Compound	Symmetry	System	Theory	Remark	Result	measured
WVMnO$_{6}$	P4$_{2}$nm	-	r2SCAN+U	the magnetic order is undecided	maximum local magnetic moment 4.02 μ_B; magnetization 0.72 T; energy of the lowest non-ferromagnetic order relative to the ferromagnetic state 0.0 meV per magnetic atom	-
B$_{3}$O$_{4}$F	Cmc2$_{1}$	spin-restricted	r2SCAN+rVV10	-	theoretical density 2.05 g/cm³; atomization energy per atom 6.52 eV atom⁻¹	-
LuCl$_{3}$	Immm	-	PBE	-	theoretical density 3.55 g/cm³; E$_{hull}$ (compound itself excluded from the hull) 40 meV per atom; atomization energy per atom 4.36 eV atom⁻¹	LuCl3 (C2/m): density 4 g/cm³
Co$_{19}$O$_{20}$	P1	-	r2SCAN+U	-	magnetization M 0.2 μ_B/atom	-
VCoO$_{4}$	Cc	spin-restricted	r2SCAN+U	-	average volume per atom 9 Å³ per atom	-
Mo$_{2}$SrO$_{4}$	Cmcm	-	r2SCAN+U	-	maximum local magnetic moment 1.65 μ_B; magnetization 0.00 T; energy of the lowest non-ferromagnetic order relative to the ferromagnetic state -134 meV per magnetic atom	-
Be$_{2}$Zn$_{3}$O$_{5}$	P2$_{1}$	-	PBE	-	theoretical density 4.97 g/cm³; E$_{hull}$ (compound itself excluded from the hull) 36 meV per atom; atomization energy per atom 4.55 eV atom⁻¹	-
CuO$_{2}$C$_{2}$N$_{2}$	C2/m	-	r2SCAN+rVV10	-	calculated E$_{g}$^dir 1.71 eV	-
Pt$_{9}$Ca$_{2}$B$_{5}$	Cm	-	r2SCAN	-	heat of formation -0.6 eV atom⁻¹	-
CsSbF$_{6}$	R$\bar{3}$	-	HSE06	-	average volume per atom 20 Å³ per atom	volume 18.62 Å³/atom (diffraction)
Ti5MoSb2	P42/mcm	-	r2SCAN	-	theoretical density 6.92 g/cm³; E$_{hull}$ (compound itself excluded from the hull) 54 meV per atom; atomization energy per atom 4.66 eV atom⁻¹; DOS(E$_{F}$) 0.72 per eV per atom	-
CsCrTe2	R-3m	-	r2SCAN+rVV10	-	compression modulus 37 GPa	-
Al$_{2}$ZnLu$_{2}$Eu	I4/mmm	-	PBE	-	average volume per atom 23 Å³ per atom	-
BaGa2GeS6	P1	-	HSE06	-	calculated band-gap energy 3.8 eV	BaGa2GeS6 (trigonal, R3): band gap 3.23 eV
Fe$_{3}$KCs$_{2}$F$_{12}$	C2/m	-	r2SCAN	-	calculated band-gap energy 2.0 eV	-
PdNa$_{2}$Br$_{6}$	C2/m	-	r2SCAN+rVV10	-	average volume per atom 29 Å³ per atom	-
Rh$_{5}$NiSc$_{2}$B$_{2}$	P4/mbm	-	r2SCAN	-	maximum local magnetic moment 1.00 μ_B; magnetization 0.15 T; spin polarization ratio at the Fermi energy (absolute value) 8 %; energy of the lowest non-ferromagnetic order relative to the ferromagnetic state 25 meV per magnetic atom	-
BaP$_{2}$N$_{4}$	Ima2	-	the learned potential PET-MAD, at its own relaxed structure and not DFT's	-	V (MLIP-relaxed) 13.31 Å³ per atom; E$_{form}$ (relaxed and evaluated with an ML potential) -1.061 eV atom⁻¹; distance to the convex hull for the structure optimised solely with a machine-learnt potential -361 meV per atom	-
ScHgRbF$_{6}$	Pmmm	spin-restricted	r2SCAN+rVV10	-	theoretical density 4.60 g/cm³; atomization energy per atom 4.34 eV atom⁻¹	-
NaGeIO$_{6}$	P312	-	r2SCAN	-	theoretical density 4.72 g/cm³; E$_{hull}$ (compound itself excluded from the hull) 11 meV per atom; atomization energy per atom 3.71 eV atom⁻¹	-
PdSr$_{2}$LiH$_{5}$	Pmmm	-	r2SCAN	-	heat of formation -0.6 eV atom⁻¹	-
Rb$_{2}$AsTe$_{2}$	P$\bar{1}$	-	r2SCAN+rVV10	-	first-step O$_{2}$ uptake by mass 3.8 %	-
CuPb$_{2}$LiO$_{4}$	I4mm	-	r2SCAN	-	theoretical density 7.15 g/cm³; E$_{hull}$ (compound itself excluded from the hull) 136 meV per atom; atomization energy per atom 3.91 eV atom⁻¹	-
AlInCdTe$_{4}$	P3m1	-	HSE06	-	magnetization M 0.0 μ_B/atom	-